First-principles data

| crystal | space group | case | theory | remark | result | experimental value |
|---|---|---|---|---|---|---|
| indium aluminum nitride (InAlN2) | I-42d | - | optB86b-vdW | doubtful: it includes the strain energy of another functional's geometry | energy relative to the Pmc21 structure -7.76 meV/atom | - |
| ZnV2O6 (zinc metavanadate) | C2/m | +1.6% biaxial strain in the (100) plane | DFT (PBE) | doubtful: this method may have relaxed the cell to another structure than the given one | volume 13.7 Å³ per atom | unstrained ZnV2O6 (C2): volume = 11.07 Å³/atom (diffraction) |